Calculated properties

Calculations on FeCo2Ni in I-4m2 (+0.8% biaxial strain in the (001) plane) with LDA yield a density of states within about 0.2 eV of the Fermi level of 0.974 states/eV per atom, a mean Fermi velocity of 2.811 10⁵ m/s, a spin polarisation near the Fermi level of -28.57 %, a largest spin moment on one atom of 2.469 μB, a magnetocrystalline anisotropy (positive for an easy axis) of 0.023 meV/atom and a magnetocrystalline anisotropy per volume (positive for an easy axis) of 0.362 MJ/m³. With LDA, we obtain for As4 Te3 in R-3m, rhombohedral a density of states within about 0.4 eV of the Fermi level of 0.195 states/eV per atom. With LAK, we obtain for O4 Pb1 Sn1 Sr1 in Cmcm, orthorhombic a calculated band gap of 3.54 eV. Calculations on Ca2 Co1 Pd1 Zn1 in Imm2, orthorhombic with PET-OMat-S (machine-learned potential) yield a bulk modulus of 61 GPa. With BEEF-vdW, we obtain for ordered HfSSe0.5Te0.5 in Cm, monoclinic (Cm ordered phase, 30% dissimilar pairs) (remark: doubtful: it includes the strain energy of another functional's geometry) a formation energy of -1.16 eV/atom. Calculations on CdIn2SnAs3P in Cc with PET-OMAD-S (machine-learned potential) yield a formation energy of -0.13 eV/atom. With optB88-vdW, we obtain for fct CoPt (+1% strain along [001], no Poisson relaxation) a magnetic moment of 1.09 μB/atom. When unstrained CoPt (P4/mmm) is measured, the net moment is 1.2 μB/atom. Calculations on Sc3Au2Cu in P-3m1 with OFR2 (remark: doubtful: it includes the strain energy of another functional's geometry) yield a formation energy of -0.64 eV/atom.